DFT results

| compound | space group | system | theory | remark | result | measured |
|---|---|---|---|---|---|---|
| HfGeO4 | I41/a | - | MS2 | - | lattice constant a 4.847 Å; lattice constant c 10.479 Å | a = 4.849 Å (scheelite, X-ray diffraction) |
| galena (PbS) | Fm-3m | - | RPBE | negative for an imaginary frequency, so the structure is unstable in this method; without LO-TO splitting | highest zone-center phonon -27 cm-1 | highest zone-centre phonon 65.04 cm⁻¹ (300 K, zone-centre TO phonon) |
| B1 samarium(II) telluride | - | 4f states included as valence states | r2SCAN0 | - | bulk modulus 36 GPa | bulk modulus 40 GPa (298 K) |
| CeCu2Si2 | I4/mmm | - | hybrid DFT (HSE06) | - | elastic constant C33 199 GPa; elastic constant C44 98.3 GPa; elastic constant C66 67.9 GPa | - |
| NaVSi2O6 | C2/c | - | rVV10 | - | lattice constant a 9.761 Å; lattice constant b 8.757 Å; lattice constant c 5.331 Å; cell angle β 106.26 degrees | a = 9.634, b = 8.741, c = 5.296 Å (on the paper's own axes) |
| LuNi2B2C (lutetium nickel borocarbide) | I4/mmm | - | HSEsol | - | formation energy -0.5 eV/atom | - |
| Li2In2SiSe6 | Cc | - | r2SCAN0 | - | formation energy -1.0 eV/atom | - |
| RbBi2 | Fd-3m | - | optB86b-vdW | - | lattice constant a 9.554 Å | a = 9.586 Å (cubic MgCu2-type Laves phase, time-of-flight neutron powder diffraction) |
| Ta | Im-3m | - | optB88-vdW | - | volume 18 Å³/atom | volume 18.06 Å³/atom (diffraction) |
| BaTm2ZnO5 | Pnma | - | PBE+D3 | - | lattice constant a 12.186 Å; lattice constant b 5.650 Å; lattice constant c 6.987 Å | a = 12.258, b = 5.684, c = 7.01 Å (diffraction, on the paper's own axes) |
| rock-salt calcium monoselenide | Fm-3m | - | revPBE | - | highest phonon at Γ with LO-TO splitting 247 cm⁻¹; LO phonon at Γ 247 cm⁻¹ | zone-centre LO phonon 220 cm⁻¹ |
| NaAsS2 | P2_1/c | - | hybrid DFT (HSE06) | - | volume 24 Å³/atom | volume 23.13 Å³/atom (diffraction) |
| rhombohedral antimony tritelluride | R-3m | - | r2SCAN+rVV10 | - | isotropic shear modulus 20.2 GPa; isotropic Young's modulus 49.8 GPa; isotropic Poisson's ratio 0.232; elastic constant C11 77.3 GPa; elastic constant C12 19.4 GPa; elastic constant C13 18.7 GPa | shear modulus 18 GPa (polycrystal, 300 K, resonant ultrasound), Young's modulus 45 GPa (polycrystal, 300 K, resonant ultrasound) |
| wurtzite cadmium(II) sulfide | P6_3mc | - | revTPSS | - | bulk modulus 55 GPa | bulk modulus 62 GPa |
| spinel CdCr2S4 | Fd-3m | - | DFT (LDA) | - | spin moment of Cr 2.49 μB | ordered moment 3 μB (normal cubic spinel, single crystal, for Cr, 2 K, SQUID magnetometry) |
| NaCl-type baria | - | - | optB88-vdW | - | lattice constant a 5.541 Å | a = 5.52 Å (powder, X-ray diffraction) |
| BaMnO3 (barium manganese trioxide) | P6_3mc | r2SCAN+U relaxed structure | CAM-B3LYP | - | calculated least direct gap 7.04 eV | - |
| rock-salt barium monosulfide | - | - | r2SCANh | - | volume 33 Å³/atom | volume 32.58 Å³/atom (diffraction) |
| CoPS3 (cobalt thiophosphate) | C2/m | - | HSE06+D3 | D3 may have made this false; in its own antiferromagnetic order | magnetic moment 0.0 μB/atom | - |
| B2 cobalt monoaluminide | - | - | revPBE+D3 | - | magnetic moment 0.0 μB/atom | - |
| BaHgSe2 | Pmc2_1 | - | vdW-DF-cx | - | calculated least direct gap 0.88 eV | band gap 1.56 eV (optical diffuse reflectance spectroscopy) |
| Cs2AgBiBr6 (caesium silver bismuth bromide) | Fm-3m | - | optB86b-vdW | - | volume 36 Å³/atom | - |
| La2ZrS5 | Pnma | at the r²SCAN equilibrium geometry | PBE0 | - | calculated least direct gap 2.55 eV | - |
| V2GeC | P63/mmc | - | revTPSS | - | magnetic moment 0.0 μB/atom | - |
| α-bismuth trioxide | P2_1/c | - | vdW-DF-cx | - | calculated least direct gap 2.42 eV | Bi2O3 (β, tetragonal, P-421c): band gap 2.58 eV |
| LaNiC2 (lanthanum nickel dicarbide) | Amm2 | - | vdW-DF2 | - | formation energy -0.3 eV/atom | - |
| SrO2 (strontium dioxide) | I4/mmm | - | vdW-DF-cx | - | lattice constant a 3.521 Å; lattice constant c 6.667 Å | a = 5.03 Å (CaC2 type, larger face-centred tetragonal cell) |
| β-pyrochlore KOs2O6 | - | - | r2SCAN+D3 | - | calculated band gap 0.0 eV | band gap 0 eV (β-pyrochlore, a metal, no gap) |
| Cr2O3 | R-3c | - | r2SCAN+U | in its own antiferromagnetic order | magnetic moment 0.0 μB/atom | - |
| β-triniobium octabromide | - | - | optB88-vdW | - | magnetic moment 0.0 μB/atom | - |
| Ni2TiIn | Fm-3m | - | rev-vdW-DF2 | - | magnetic moment 0.0 μB/atom | - |
| Ag2Nb(S2)(P2S6) | Pnma | - | DFT (r2SCAN) | - | lattice constant a 12.385 Å; lattice constant b 26.625 Å; lattice constant c 6.814 Å | a = 12.219, b = 26.372, c = 6.752 Å (diffraction, on the paper's own axes) |